Simulation summary

| compound | space group | system | functional | remark | result | lab value |
|---|---|---|---|---|---|---|
| LuNiGa4 | Cmcm | (112) surface, no spin | r²SCAN | - | work function 4.30 eV | - |
| Sc16MnAl47 | I4/mmm | - | GGA-PBEsol | - | largest atomic moment 2.75 μB; magnetisation 0.00 T; size of the spin polarisation at Fermi level 0.00 %; lead of parallel spins over the best other order -5 meV per magnetic atom | - |
| monoclinic Sr3B2S6 | C2/c | - | r2SCAN, averaged at 300 K, over all directions | - | mean hole mass 1.40 mₑ | - |
| trigonal Ta3W2Mo4 | P-3m1 | - | r2SCAN+rVV10 | - | surface energy of the lowest termination of the easiest face 3.37 J/m²; work function of the lowest termination of the easiest face 4.79 eV | - |
| trigonal Ti2SnO6 | P-31m | - | r²SCAN | - | energy of a vacancy of O in a face 2.78 eV | - |
| ZrRhCu | Cmcm | (130) surface | r²SCAN | - | work function 3.98 eV | - |
| PbGeO4 | I41/a | - | r2SCAN+rVV10 | - | formation energy -1.41 eV per atom | - |
| monoclinic ZnSnSbP | Cc | - | HSE | - | calculated least direct gap 0.88 eV; calculated band gap with spin-orbit coupling 0.80 eV; density 5.21 g/cm³; energy above competing phases 28 meV/atom | - |
| monoclinic Gd2NiPtO6 | P21/c | - | r²SCAN | the magnetic order is undecided | magnetic moment 1.60 μB per atom | - |
| triclinic PbTe7S8O32 | P1 | - | HSE | - | calculated band gap 2.08 eV | - |
| tetragonal BiGa2S4 | P4/nnc | - | r2SCAN+rVV10 | - | volume 24.0 Å³ per atom | - |
| triclinic BiTiNbO6 | P1 | - | r²SCAN | - | depth of the self-trapped electron's level 0.94 eV; electron self-trapping energy 0.34 eV; depth of the level of an electron self-trapped on Ti 0.00 eV | - |
| hexagonal Ca4Mg3Al5 | P63/mmc | - | r2SCAN+rVV10 | - | shear modulus 35 GPa; Young's modulus 84 GPa | - |
| triclinic BaMg7Zn24O32 | P1 | - | r2SCANh | - | calculated band gap 2.75 eV | - |
| triclinic CaGdTh(PO4)3 | P1 | - | r2SCAN+U ΔSCF, scaled to measurement | - | estimated energy of Ce³⁺'s lowest 4f-5d absorption 4.31 eV | - |
| CuAu-I-type MnPd | - | - | r²SCAN | - | shear modulus 73 GPa; Young's modulus 188 GPa | - |
| rhombohedral ZnIn2SnO6 | R3 | - | r²SCAN | - | electronic permittivity by r2SCAN 4.37 | - |
| Ce3Cr2N6 | I4/mmm | - | r²SCAN | - | elongation of the equilibrium shape 1.09; flatness of the equilibrium shape 1; share of the equilibrium shape on its main form of face 28 %; mean surface energy of the equilibrium shape 1.35 J/m²; formation energy of a 5 nm particle -1.211 eV per atom; sphericity of the equilibrium shape 0.97 | - |
| Zr3Si2 | P4/mbm | (210) surface | r2SCAN+rVV10 | - | work function 3.82 eV | - |
| tetragonal Ge3Si | P-4m2 | - | r2SCAN+rVV10 | - | elongation of the equilibrium shape 1.02; flatness of the equilibrium shape 1; share of the equilibrium shape on its main form of face 38 %; mean surface energy of the equilibrium shape 1.363 J/m²; formation energy of a 5 nm particle 0.238 eV per atom; sphericity of the equilibrium shape 0.97 | - |
| CaZr4Se8 | R-3m | - | r²SCAN | - | calculated band gap 0.00 eV | - |
| η-Mn3N2 | - | - | the RPA on formation and cohesion (on r2SCAN's orbitals) | from α-Mn | formation energy by the RPA -0.46 eV per atom | formation enthalpy = -194 kJ/mol (give or take 0.016, for the composition Mn₃N₁.₉₅, by oxide melt solution calorimetry) |
| HfMnGe | P-62m | - | r²SCAN | - | largest atomic moment 3.35 μB; magnetisation 0.66 T; size of the spin polarisation at Fermi level 3 %; lead of parallel spins over the best other order 84 meV per magnetic atom | - |
| monoclinic Ba3Si2As4 | C2/c | - | r2SCAN+rVV10 | - | calculated band gap 0.99 eV | - |